First-principles data

Compound; Space group; Case; Theory; Volume per atom [A^3/atom]; experiment
rocksalt ScAs; -; -; GGA-PBE; 20.7; volume = 20.39 Å³/atom (diffraction)
Ge2SiN4; Cc, #9; -; GGA-PBEsol; 10.7; -
RuTiS4; Cmmm, #65; at a pressure of 5 GPa; GGA-PBE; 17.9; -
Nb4InC3; P63/mmc; -1.6% uniaxial strain along [0001]; SevenNet-l3i5 (machine-learned potential); 13.5; -
TiSiC2; P3m1, #156; P3m1-type order, 12% pairs of dissimilar atoms; GGA-PBE; 11.8; -
ZrPdS4; P2/m, #10; -; r2SCAN+rVV10; 20.6; -
Sc2PtZn; Fm-3m, #225; -; DFT-LDA; 17.0; -
RuGe2; Fm-3m, #225; -; GGA-PBEsol; 16.8; -
MoRuCuAl6; I4mm, #107; -; r²SCAN; 16.9; -
Li2F; P-3m1, #164; +0.8% [11-20] uniaxial strain; GGA-PBEsol; 11.9; -
antiperovskite Sr3SnO; Pm-3m, #221; -; r²SCAN; 27.4; -
zinc-blende ZnS; F-43m; -2% uniaxial strain along [111]; Stillinger-Weber (force field); 19.7; unstrained ZnS (F-43m): volume = 19.78 Å³/atom (diffraction)